Calculated properties

Compound; Symmetry; System; Functional; Remark; Result; experiment
trigonal La2YLuO6; P3m1, No. 156; [11-20] axis strained uniaxially by +1.5%; CHGNet 0.3.0 (machine-learned potential); -; V/N 15 Å³/atom; -
monoclinic HfVO4; Pc, No. 7; treated as non-magnetic; DFT-PBEsol; -; energy relative to the ferromagnetically initialized configuration 170.6 meV per V atom; -
tetragonal Sr2HfNbO6; P4/mmm, No. 123; -; DFT-PBEsol; -; density of states within about 0.2 eV of the Fermi energy 0.239 states/eV per atom; -
orthorhombic MoSnSe4; Imma, No. 74; -; DFT-r2SCAN; -; density of states within about 0.4 eV of the Fermi energy 0.502 states/eV per atom; -
W3ReS4Se4; P3m1; -2% biaxial strain in the (0001) plane; PBE+D3(BJ); -; "density of states within about 0.4 eV of the Fermi energy 0.195 states/eV per atom; strain energy per atom 10.99 meV atom⁻¹; mean biaxial stress (tension positive) -4.784 GPa"; -
rhombohedral NaPO3; R-3c, No. 167; biaxially strained by +1.5% in the (0001) plane; RPBE; -; calculated direct gap E_g,dir 3.951 eV; -
orthorhombic La2TiO5; -; (010) plane strained biaxially by +2%, remaining dimensions unchanged; DFT-r2SCAN; -; "mean NN distance 2.091 Å; shortest center-to-vertex distance in the Ti coordination polyhedron 1.792 Å; maximum first-shell Ti–neighbour separation r_max 2.036 Å"; -
monoclinic Hf2TiGeO8; Cm, No. 8; biaxially strained by -0.5% in the (001) plane; DFT-r2SCAN; -; "strain energy per atom 0.709 meV atom⁻¹; mean biaxial stress (tension positive) -1.703 GPa"; -
MgZnO2; R-3m; -; DFT (LDA); -; calculated bandgap energy 2.7 eV; Mg0.5Zn0.5O (alloy): band gap 4.5 eV (film)
NaKO; F-43m; -; DFT-PBE; -; "arithmetic mean of the Voigt and Reuss shear moduli 8.63 GPa; Hill Young's modulus E_H 23.95 GPa; elastic tensor component C11 76.83 GPa; elastic tensor component C12 14.92 GPa; elastic tensor component C44 2.23 GPa"; -
monoclinic InGaS2; Pm, No. 6; -; PBE+D3(BJ); -; average S-site bond length (3 nearest neighbors) 2.438 Å; -
tetragonal BaSe3; P-42_1m, No. 113; -; WC; -; V/N 27 Å³/atom; volume 28.15 Å³/atom (diffraction)
cubic Sn3SiGe4; P-43m, No. 215; biaxially strained by +2.4% in the (001) plane; GFN1-xTB (tight binding); -; "strain energy per atom 7.413 meV atom⁻¹; mean biaxial stress (tension positive) 1.784 GPa"; -
TaTe2; -; 2D form; DFT-PBE; -; work function φ 4.4 eV; -
tetragonal AgInS2; I4/mcm, No. 140; -; HSE06@PBE; -; calculated bandgap energy 1.2 eV; AgInS2 (orthorhombic): band gap 1.98 eV (bulk value)
rhombohedral NaLuS2; R-3m, No. 166; -; PET-OMat-S (machine-learned potential); -; formation energy -1.9 eV/atom; -
rhombohedral Sn3PtS7Se; R3m, No. 160; [0001] axis strained uniaxially by -0.5%; DFT-PBEsol; doubtful; "average ε_∞ 8.329; direction-averaged n(0) 2.886"; -
Hf4Se3S5; -; 2D form, in-plane ε_xx = ε_yy = +1.2%; HSE06@PBE; -; calculated direct gap E_g,dir 1.692 eV; -
trigonal InVCSn; P3m1, No. 156; at a pressure of 1 GPa; DFT-PBE; -; "density of states within about 0.2 eV of the Fermi energy 0.632 states/eV per atom; spin polarisation of the electronic states near the Fermi level 35.48 %; largest atomic spin magnetic moment 0.351 μB"; -
monoclinic CdCo3O4; Pm, No. 6; -; PET-OMat-S (machine-learned potential); not the ground state; V/N 13 Å³/atom; -
monoclinic CdNiTe2; Cm, No. 8; -; DFT-PBE; -; density of states within about 0.4 eV of the Fermi energy 0.818 states/eV per atom; -
tetragonal MnFe2Al; I4/mmm, No. 139; -; HSEsol; -; magnetic moment 0.0 Bohr magnetons per atom; MnFe2Al (Fm-3m): saturation moment per atom 0.3425 μB (2 K, spontaneous magnetization)
tetragonal LaAlS3; I-4m2, No. 119; -; DFT-HSE06; -; calculated bandgap energy 0.9 eV; -
Tl4Ga4S3Se5; P3m1; +2% biaxial strain in the (0001) plane; DFT (LDA); -; V/N 26 Å³/atom; -